Simulation summary

SiO2 (P2_1) ([100], [010] shear strain component = +4.5%) was studied in r2SCAN, where its harmonic mean of the directional hole effective masses equals 2.509 m₀, its E_strained − E_unstrained equals 2.577 meV per atom and its shear stress component equals 1.231 GPa.
Within r2SCAN, H4SnNCl3 (R3) is found to have a harmonic mean of the directional hole effective masses of 0.432 m₀.
PdSr2H4 (I4/mmm) was studied in PBEsol, where its harmonic mean of the directional hole effective masses equals 1.011 m₀, its isotropic shear modulus μ (Hill approximation) equals 22.53 GPa, its E_VRH equals 57.38 GPa, its elastic stiffness c11 equals 86.12 GPa and its elastic stiffness c12 equals 17.64 GPa.
Within LDA, CO2-III (Cmce) is found to have a harmonic mean of the directional hole effective masses of 2.349 m₀.
NiSn2SrF8 (P2/m) was studied in SOGGA, where its harmonic mean of the directional hole effective masses equals 1.218 m₀ and its highest spin magnetic moment among all atomic sites equals 1.643 μ_B.
Within LDA, MgAu2SiS2Se2 (C2) is found to have a harmonic mean of the directional hole effective masses of 0.966 m₀.
Within r2SCAN, wurtzite GaP is found to have a harmonic mean of the directional hole effective masses of 0.283 m₀. In the lab, GaP (F-43m) shows a hole mass of 0.6 m_e (weighted average).
Within MS0, K2GeBr4 (I4/mmm) is found to have a harmonic mean of the directional hole effective masses of 0.154 m₀.
CH4 (I-43m) (at 0.5 GPa) was studied in TASK (remark: doubtful), where its harmonic mean of the directional hole effective masses equals 2.067 m₀.
YInTlLaSe4 (P2/m) was studied in r2SCAN, where its harmonic mean of the directional hole effective masses equals 0.295 m₀.
Within PBEsol, ZnMg4S5 (R3m) (+1.5% [11-20] uniaxial strain, lateral dimensions fixed) is found to have a harmonic mean of the directional hole effective masses of 0.656 m₀, an E_strained − E_unstrained of 1.346 meV per atom and a stress along the uniaxial loading direction (positive for tension) of 1.392 GPa.
TiZrSr2N4 (P4mm) was studied in LMBJ, where its harmonic mean of the directional hole effective masses equals 0.697 m₀.
BiInKCs (R3m) (under 0.5 GPa pressure) was studied in AK13, where its harmonic mean of the directional hole effective masses equals 1.111 m₀.
HfZr2S4Se2 (Cm) was studied in MVS, where its harmonic mean of the directional hole effective masses equals 0.532 m₀.
Within r2SCAN, KCN (R3m) (at 20 GPa) (remark: doubtful) is found to have a harmonic mean of the directional hole effective masses of 2.710 m₀.
Within r2SCAN+D3(BJ), P4SeO7 (P-1) (at 2 GPa) (remark: doubtful) is found to have a harmonic mean of the directional hole effective masses of 3.442 m₀.
O (C2/m) (under 4.5 GPa pressure) was studied in TASK (remark: doubtful), where its harmonic mean of the directional hole effective masses equals 1.382 m₀.
Sc4SrBaO8 (P-31m) was studied in WC (remark: doubtful), where its harmonic mean of the directional hole effective masses equals 3.340 m₀.
Al3GaInP5 (R3m) (+3.6% (0001) biaxial strain, out-of-plane dimension fixed) was studied in SCAN, where its harmonic mean of the directional hole effective masses equals 0.318 m₀, its E_strained − E_unstrained equals 34.12 meV per atom and its average in-plane stress (tensile positive) equals 6.465 GPa.
Within PBEsol, GaAl3P4S12Se4 (P1) is found to have a harmonic mean of the directional hole effective masses of 0.780 m₀.
BiScO4 (Cmmm) (under 2 GPa pressure) was studied in LMBJ, where its harmonic mean of the directional hole effective masses equals 2.118 m₀.
Within r2SCAN, YGeNO2 (Imma) is found to have a harmonic mean of the directional hole effective masses of 0.758 m₀.
Within PBEsol, hexagonal perovskite NiBaO3 ((0001) plane strained biaxially by +2%) (remark: doubtful) is found to have a harmonic mean of the directional hole effective masses of 2.282 m₀.
2H-WS2 ([11-20], [1-100] shear strain component = +3.6%) was studied in rev-vdW-DF2, where its harmonic mean of the directional hole effective masses equals 0.709 m₀. In experiments on WS2 (single layer, P63/mmc), the hole mass is 0.4 m_e (monolayer, film, 110 K, ARPES).